crystal & space group & system & functional & V/N [Å³/atom] & experiment \\
\hline
Re$_3$S$_2$Br$_5$ & P$\bar{1}$, no. 2 & non-spin-polarized & PBE & 35.6 & - \\
PClF$_2$ & P$\bar{1}$, no. 2 & - & r²SCAN+D4 & 22.2 & - \\
Fe$_5$Mn$_3$Ti$_2$Sc$_2$ & P$\bar{6}$m2, no. 187 & - & r²SCAN & 14.5 & - \\
NaNiSO$_4$F & C2/c, no. 15 & - & r²SCAN & 11.3 & - \\
Fe$_2$La$_2$O$_3$S$_2$ & I4/mmm, no. 139 & - & r²SCAN & 16.2 & - \\
UCrB4 & Pbam & - & r²SCAN & 9.8 & - \\
BeBaAs$_2$ & P2$_1$/m, no. 11 & - & PBE & 23.3 & - \\
Fe$_2$USi$_2$ & I4/mmm, no. 139 & non-spin-polarized & r²SCAN & 14.2 & - \\
NbLiN$_2$ & I4$_1$md, no. 109 & - & r²SCAN+rVV10 & 10.5 & - \\
VOs2Be & Fm-3m & - & r²SCAN & 12.4 & - \\
Al$_3$CdP$_3$Se & P3m1, no. 156 & - & r²SCAN+rVV10 & 22.0 & - \\
BaF2 & P63/mmc & - & PBE & 17.7 & BaF2 (Fm-3m): volume 19.86 Å³/atom (diffraction) \\